First-principles data

| Crystal | Space group | Functional | Average volume per atom [Å3/atom] | experiment |
|---|---|---|---|---|
| rhombohedral Hf₂MoB₆ | R3̄m | r2SCAN | 9 | - |
| Li3AlF6 | R3 | PBEsol | 9 | - |
| AgBiHgI6 | P312 | r2SCAN+rVV10 | 37 | - |
| cubic Au₃N | Pm3̄m | r2SCAN | 20 | - |
| rhombohedral RbICl₂ | R3̄m | r2SCAN+rVV10 | 32 | - |
| tetragonal LiGaH₄ | I4₁/a | r2SCAN+rVV10 | 9 | - |
| simple cubic Bi | - | r2SCAN | 34 | Bi (R-3m): volume = 35.38 Å³/atom (diffraction) |
| Sc2TcAu | Fm-3m | r2SCAN | 18 | - |
| monoclinic GaAlO3 | C2/m | r2SCAN | 10 | - |
| orthorhombic RbAgSe | Cmcm | r2SCAN+rVV10 | 31 | - |
| orthorhombic BaHgO₂ | P2₁2₁2 | PBEsol | 20 | BaHgO2 (P6322): volume = 20.59 Å³/atom (diffraction) |
| orthorhombic Cd₃IBr₅ | Pmn2₁ | r2SCAN | 32 | - |
| orthorhombic CdBeSi₂O₆ | C222 | r2SCAN | 13 | - |
| rhombohedral Y₂BP₇O₂₂ | R3c | r2SCAN | 14 | - |
| rhombohedral ScTiCuBe₃ | R3m | r2SCAN | 12 | - |
| Th2RuZn | Amm2 | r2SCAN | 24 | - |
| orthorhombic RbI₃ | Fmmm | rev-vdW-DF2 | 47 | - |
| orthorhombic K₂TaSbO₆ | Imma | r2SCAN | 15 | - |
| tetragonal KMgP | P4/nmm | HSE06 | 25 | - |
| TlInCl2 | P21/m | r2SCAN+rVV10 | 29 | - |
| ZnO | - | PBEsol | 12 | volume = 11.90 Å³/atom (298 K, diffraction) |
| monoclinic Zn₂P₂O₇ | C2/c | r2SCAN+rVV10 | 11 | volume = 10.96 Å³/atom (diffraction) |
| monoclinic LiLaGeSe₄ | P2₁/m | PBEsol | 25 | - |
| BaNdO(BO3) | P-6m2 | r2SCAN | 15 | - |
| L10 MnIr | - | r2SCAN | 14 | volume = 13.53 Å³/atom (diffraction) |
| tetragonal HfSiTe | P4/nmm | r2SCAN | 23 | volume = 21.84 Å³/atom (diffraction) |
| tetragonal RbAu₄HgP₂ | I4/mmm | r2SCAN | 31 | - |
| α-W2C | P-3m1 | r2SCAN | 12 | - |
| Rb2Nb2OSe5 | P21 | r2SCAN+rVV10 | 29 | - |
| orthorhombic BaTbFe₂O₅ | Pmma | r2SCAN | 13 | - |
| rhombohedral TlLaO₂ | R3̄m | r2SCAN+rVV10 | 19 | - |
| orthorhombic Ga₂Se₂S | Imm2 | r2SCAN+rVV10 | 24 | - |